## zinc-blende GaSb in F-43m
HSE results
theoretical smallest direct gap: 0.246 eV
measured: band gap 0.67 eV (zincblende, 300 K)

## K$_{2}$SbNbO$_{6}$ in Pmm2, -1% equibiaxial strain in (100)
DFT-LDA results
theoretical smallest direct gap: 1.326 eV

## tetragonal perovskite BaTiO$_{3}$
GW (G0W0@LDA) results
theoretical smallest direct gap: 3.813 eV
measured: smallest direct gap 3.13 eV (tetragonal, single crystal, 298 K, from k^2 extrapolation, optical absorption edge)

## SnGeSi2O8 in P1, -2.4% biaxial strain in the (001) plane
HSE06@PBE results
theoretical smallest direct gap: 4.994 eV

## Zr$_{3}$TiSe$_{8}$ in Amm2
HSEsol results
theoretical smallest direct gap: 1.436 eV

## Sc2BiAlO6 in R3
MS2 results
theoretical smallest direct gap: 2.784 eV

## BiAlO$_{3}$ in R3m
HSE06@PBE results
theoretical smallest direct gap: 4.098 eV

## Si2N2O in Cmc21
HSE results
theoretical smallest direct gap: 6.450 eV

## Ga$_{3}$P$_{2}$N in Cc, uniaxially strained by +2% along [100]
HSE06@PBE results
theoretical smallest direct gap: 1.829 eV

## greenockite (CdS), -2.4% equibiaxial strain in (11-20)
HSE06@PBE results
theoretical smallest direct gap: 2.121 eV
measured: unstrained CdS (hexagonal, P63mc): band gap 2.42 eV

## SnC$_{2}$O$_{6}$ in C2
HSE06@PBE results
theoretical smallest direct gap: 5.199 eV

## KNbCl$_{6}$ in F-43m, +2.4% (001) biaxial strain, out-of-plane dimension fixed
HSE results
theoretical smallest direct gap: 3.100 eV

## Ge2SnSiO8 in Immm, -0.8% biaxial strain in the (010) plane
PBE0@PBE results
theoretical smallest direct gap: 4.746 eV

## CsCl-type TlBr in Pm-3m, lattice parameters set to TlCl values
B3PW91 results
theoretical smallest direct gap: 2.715 eV
measured: unstrained TlBr (Pm-3m): smallest direct gap 3.05 eV (optical)

## Sr$_{2}$GaVO$_{6}$ in Fm-3m
RPBE results
theoretical smallest direct gap: 1.569 eV

## beta-PtO$_{2}$
GW (G0W0@PBEsol) results
theoretical smallest direct gap: 1.445 eV

## MgZnO$_{2}$ in R-3m
DFT-LDA results
theoretical smallest direct gap: 2.706 eV
measured: MgZnO2 (alloy, P63mc): band gap 4.5 eV (film)

## Na$_{2}$O in Pn-3m
DFT-LDA results
theoretical smallest direct gap: 0.665 eV

## Al2AsSb in Pmn21, -3% uniaxial strain along [010]
GGA-PBE results
theoretical smallest direct gap: 1.023 eV

## SnSi$_{2}$Ge$_{3}$ in C222, +2% equibiaxial strain in (001)
GGA-PBEsol results
theoretical smallest direct gap: 0.229 eV

## zinc-blende AgBr, +1.5% (001) biaxial strain, out-of-plane dimension fixed
DFT-LDA results
theoretical smallest direct gap: 0.862 eV
measured: unstrained AgBr (phase not stated): smallest direct gap 4.44 eV (4.2 K, exciton peak plus binding energy, optical absorption)

## Ruddlesden–Popper Li$_{2}$SrNb$_{2}$O$_{7}$ in I4/mmm, uniaxially strained by +0.5% along [001]
GGA-PBE results
theoretical smallest direct gap: 2.037 eV

## MgScAlO4 in R3m, +0.5% biaxial strain in the (0001) plane
GGA-PBEsol results
theoretical smallest direct gap: 4.225 eV

## TiSiC$_{2}$ in R3m
DFT-LDA results
theoretical smallest direct gap: 1.327 eV